First-principles data

In2BaTe4 (No. 82) was studied in r2SCAN+rVV10, where its average volume per atom equals 38 Å³/atom.
Bi2Ba8O11 (No. 14) was studied in r2SCAN, where its ρ_calc equals 6.62 g cm⁻³, its energy above the convex hull of competing phases equals 53 meV per atom and its cohesive energy equals 4.91 eV per atom.
AlZrSi(010) (No. 63) was studied in r2SCAN, where its work function Φ equals 4.0 eV.
Within r2SCAN, Rh2GeSb (No. 26) is found to have a calculated energy gap of 0.0 eV.
CsMg6BF16 (No. 12) was studied in r2SCAN, where its area fraction of the dominant facet family in the Wulff shape equals 80 %, its particle flatness (Wulff model) equals 6.39, its particle elongation (Gibbs–Wulff construction) equals 1.35 and its energy of formation of a 5 nm nanocrystal equals -3.621 eV per atom.
Within r2SCAN, the (103) surface of Ba3Bi2Zn2Sc2O5 (I4/mmm) is found to have a γ_surf of 0.7 J m⁻².
GaCuPd2 (No. 139) was studied in r2SCAN, where its ΔE_f equals -0.5 eV per atom.
BiSr2Li3(01-12) (No. 166) was studied in r2SCAN+rVV10, where its work function Φ equals 2.5 eV.
MgB4 (No. 62) was studied in r2SCAN+rVV10, where its net magnetization equals 0.0 μB/atom.
Nb3AlO6 (No. 182) was studied in DD-RSH-CAM with spin-orbit coupling, where its calculated minimum direct energy gap less the fundamental gap with the dielectric-dependent range-separated hybrid DD-RSH-CAM equals 0.25 eV.
Within G0W0 from r2SCAN, Tm2LiPS2 (No. 164) (against: TiO2) (remark: 4f levels left out) is found to have a calculated G0W0 band gap of 1.63 eV.
Within r2SCAN, AlCd2AgO4(213) (No. 121) is found to have a γ_surf of 1.1 J m⁻².
Rh2BaSe4 (No. 59) was studied in r2SCAN+rVV10, where its modulus of elasticity in shear equals 25 GPa and its Young's modulus E equals 66 GPa.
YHfF7 (P21) was studied in DD-r2SCANH with spin-orbit coupling, where its E_g^dir − E_g (DD-r2SCANH) equals 0.02 eV.
Within r2SCAN, C15 Fe2Zr is found to have an average energy of a set of vacancies of 2.91 eV.
Within r2SCAN+rVV10, AlAgSiSe4 (No. 82) is found to have a bulk modulus B of 39 GPa.
Within HSE06, Ba2Ga6Sn9Sb2 (F-43m) is found to have a calculated energy gap of 0.9 eV.
Within r2SCAN, CuScHf2N4 (P63/mmc) is found to have a bulk modulus B of 209 GPa.
In3AgSb2Te2 (No. 115) was studied in HSE06+D3, where its calculated smallest valence-to-conduction band separation at the same k-point equals 0.61 eV, its bandgap calculated with spin–orbit coupling (SOC) equals 0.38 eV, its ρ_calc equals 6.00 g cm⁻³ and its energy above the convex hull of competing phases equals 20 meV per atom.
Within r2SCAN, NbScCN (No. 160) is found to have a ΔE_f of -1.3 eV per atom.
Within r2SCAN, orthorhombic perovskite IrCaO3(010) is found to have a r2SCAN-calculated oxygen adsorption energy ΔE_O of 2.25 eV, a ΔE_OOH* (r2SCAN) of 3.01 eV and a difference in adsorption energy (O minus OOH) at the r2SCAN level of -0.76 eV.
Within r2SCAN, CuY2LiSe4(010) (No. 26) is found to have a γ_surf of 0.4 J m⁻².
Ta3C2(20-21) (No. 186) was studied in r2SCAN, where its γ_surf equals 2.7 J m⁻².
rock salt YSb (temperature: 800) was studied in PET-MAD, where its spread in axial thermal expansivity (largest minus smallest) from 300 to 800 K, by molecular dynamics with a foundation-model potential equals 0.0 ×10⁻⁶ K⁻¹.
Within r2SCAN, Al6MgSiAs8 (No. 111) is found to have an average volume per atom of 23 Å³/atom.
Within r2SCAN+rVV10, AlCdNaF6 (No. 182) is found to have an average volume per atom of 12 Å³/atom. When AlCdNaF6 (Pnma) is measured, the volume is 12.52 Å³/atom (diffraction).
Within r2SCAN, a neutral N vacancy in CsHf2N3 (P-3m1) (N-rich) is found to have an E_form of 3.4 eV.
HfThO4 (No. 13) was studied in r2SCAN, where its net magnetization equals 0.0 μB/atom.
Within r2SCAN+rVV10, Gd2Ba2O5 (No. 99) is found to have a calculated energy gap of 2.6 eV.
BiNa6S2(11-20) (No. 164) was studied in r2SCAN+rVV10, where its work function Φ equals 2.6 eV.
Within r2SCAN, Al3Sr4Ba2Sb3O18 (No. 164) is found to have a modulus of elasticity in shear of 87 GPa and a Young's modulus E of 219 GPa.
Au3CuPa2 (No. 69) was studied in r2SCAN, where its ρ_calc equals 15.38 g cm⁻³, its energy above the convex hull of competing phases equals 12 meV per atom, its cohesive energy equals 4.95 eV per atom and its total density of states (TDOS) at E_F equals 0.38 per eV per atom.